Computed values

Na2Bi4O7 in C2/c, no. 15
functional: r²SCAN+rVV10 with the gap of HSE06, with independent particles
imaginary part of the film's refractive index at 633 nm: 0.00
633 nm refractive index (RI) of the film: 2.15

L21 Cu2MnAl
functional: r²SCAN
mean atomic volume: 13 Å³/atom
measured: volume 13.17 Å³/atom (diffraction)

Ca2PtAg in P21/m, (20-1) surface
functional: r²SCAN
electron work function: 3.0 eV

AgCdInS3 in C222_1, no. 20, start: r²SCAN, carriers: holes
functional: G0W0 from r²SCAN, with spin-orbit coupling where it matters, at 300 K
m*_DOS (holes, G0W0): 1.20 m₀

LuInO3 in P6_3cm, no. 185
functional: at 0 K, r²SCAN+rVV10
max. clamped EO coefficient rij: 1.41 pm/V
largest n³r at constant strain: 12.4 pm/V
clamped n³r/ε in the optimal direction (ε parallel to the applied field): 1.04 pm/V

YAP (YAlO3)
functional: r²SCAN
remark: without LO-TO splitting
highest Γ-point phonon frequency: 737 cm^-1

Sr3ThSe7 in Imm2
functional: derived from AMSET without the carriers' screening of phonons (r²SCAN's bands fitted to HSE06's, with spin-orbit coupling), and from the phonons' Boltzmann equation (r²SCAN+rVV10)
peak p-type ZT at 600 K with the lattice thermal conductivity scaled from 300 K: 0.198

Lu2HgO4 in C2/m
functional: HSE06
theoretical min. direct gap: 3.60 eV
theoretical band gap with SOC: 3.56 eV